Crystal & Space group & Case & Theory & Theoretical band gap E$_g$ [eV] & measured \\
\hline
rock-salt CaTe & Fm-3m & at 0.5 GPa & PW91 & 1.55 & CaTe (Fm-3m) at ambient pressure: optical gap = 4.1 eV \\
orthorhombic KTaO$_3$ & Cmcm, orthorhombic & - & HSE06@PBE & 5.89 & KTaO3 (Pm-3m): band gap = 3.6 eV (powder, diffuse reflectance absorption spectroscopy) \\
B2NP & P-6m2 & at 1 GPa & HSE06@PBE & 0.75 & - \\
Al2AsSb & P-4m2 & - & PBE0 & 2.56 & - \\